Simulation summary

Within PBE0@PBE, a (001) slab of NaKTe in Pnma, #62 (slab thickness = 4.7 Å) is found to have a calculated band-gap energy of 3.2 eV.
In the lab, bulk Zn2NCl (Pna21) shows a band gap of 3.21 eV. Within HSE06, the (100) surface of Zn2NCl in Pna21 (9.1 Å film) is found to have a calculated band-gap energy of 3.1 eV.
Within PBE, NbZrTi2Ge2Si6 in C222, #21 is found to have a calculated band-gap energy of 0.0 eV.
In the lab, Hf2Se3S (alloy, P-3m1) shows a band gap of 1.35 eV (300 K, optical absorption edge). Hf2Se3S in P-3m1, #164 was studied in PBE, where its calculated band-gap energy equals 0.3 eV.
Within optB88-vdW, a (11-20) slab of InAg in P3m1, #156 (slab thickness = 9.8 Å) is found to have a calculated band-gap energy of 0.0 eV.
A two-dimensional structure of Ge2CO2 in I-4m2, #119 (layer number N = 1) was studied in LAK, where its calculated band-gap energy equals 2.4 eV.
Within PBE0@PBE, a two-dimensional structure of SnPbO2 in Imma, #74 (2-layer) is found to have a calculated band-gap energy of 2.8 eV.
Within r2SCAN, a (100) slab of SnSiO4 in Pmn2_1, #31 (slab thickness = 8.9 Å) is found to have a calculated band-gap energy of 1.0 eV.
Experiment gives PbSe (Fm-3m) a band gap of 0.28 eV (cubic). Within GW (G₀W₀@PBE), B1 lead monoselenide is found to have a calculated band-gap energy of 0.7 eV.
GaBP2 in R3m, #160 was studied in PBE0@PBE, where its calculated band-gap energy equals 1.9 eV.
A (11-20) slab of ZnCdSeTe in R3m, #160 (slab thickness = 6.6 Å) was studied in HSE06@PBE, where its calculated band-gap energy equals 2.3 eV.
A (11-20) slab of TiLa2MgO6 in R-3, #148 (slab thickness = 5.6 Å) was studied in PBE, where its calculated band-gap energy equals 3.5 eV.
A (010) slab of In2Cu3ScO6 in C2/m, #12 (slab thickness = 4.9 Å) was studied in HSE06, where its calculated band-gap energy equals 1.7 eV.
A (110) film of CdSe (about 13 Å thick) was studied in LDA, where its calculated band-gap energy equals 0.9 eV.
Within PBE, Pb3STe2 in Fmmm, #69 is found to have a calculated band-gap energy of 0.2 eV.
The (11-20) surface of Si2CGe in R3m (3.5 Å film) was studied in PBE, where its calculated band-gap energy equals 0.9 eV.
Ga2In3AlSb6 in P1, #1 was studied in mBJ, where its calculated band-gap energy equals 0.7 eV.
Within HSE06@PBE, a (010) slab of ZnHgCdS3 in Cm, #8 (slab thickness = 4.1 Å) is found to have a calculated band-gap energy of 2.9 eV.
Within PBE, a (100) slab of alpha-anhydrous cadmium sulfate (slab thickness = 13.2 Å) is found to have a calculated band-gap energy of 2.7 eV.
In experiments on bulk Ca (fcc, Fm-3m), the band gap is 0 eV (a metal, no gap). The (110) surface of fcc Ca in Fm-3m (9.6 Å film) was studied in PBE, where its calculated band-gap energy equals 0.0 eV.
Within HSE06@PBE, Al9GaIn2N12 in P31m, #157 is found to have a calculated band-gap energy of 3.3 eV.
Experimentally, TiO2 (P42/mnm) has a band gap of 3.0 eV (rutile, bulk). rutile (titanium(IV) oxide) was studied in HSE06, where its calculated band-gap energy equals 3.3 eV.
A (100) slab of Co2C (dicobalt carbide) in Pnnm, #58 (slab thickness = 8.6 Å) was studied in r2SCAN, where its calculated band-gap energy equals 0.0 eV.
Experimentally, bulk YbNaS2 (R-3m) has a band gap of 2.7 eV (optical absorption). Within HSEsol, a (11-20) slab of YbNaS2 in R-3m, #166 (slab thickness = 7.8 Å) (remark: 4f levels left out) is found to have a calculated band-gap energy of 3.5 eV.
Within HSE06, GaAl4As5 in Cm, #8 is found to have a calculated band-gap energy of 2.0 eV.
Within PBE, ZnMgGeO4 in C2/m, #12 is found to have a calculated band-gap energy of 2.2 eV.
Experimentally, GaInO3 (β-Ga2O3 type, C2/m) has a band gap of 3.3 eV (approximate). GaInO3 in R32, #155 was studied in mBJ, where its calculated band-gap energy equals 3.7 eV.
WMoTe4 in Cm was studied in rev-vdW-DF2, where its calculated band-gap energy equals 0.7 eV.
ZnHgCd3Te5 in Cm, #8 was studied in PBEsol (remark: doubtful: the gap is so narrow that the bands may be crossed or inverted), where its calculated band-gap energy equals 0.1 eV.
Within TPSS, a (100) slab of In2Te5 (diindium pentatelluride) in I4/m, #87 (slab thickness = 12.0 Å) is found to have a calculated band-gap energy of 1.1 eV.
A (11-20) slab of SnGeSeTe in R3m, #160 (slab thickness = 8.4 Å) was studied in HSE06@PBE, where its calculated band-gap energy equals 1.2 eV.
In experiments on MgSiN2 (Pna21), the band gap is 5.6 eV (X-ray emission and absorption). orthorhombic magnesium silicon nitride in Pna2_1, #33 was studied in HSE06@PBE, where its calculated band-gap energy equals 5.5 eV.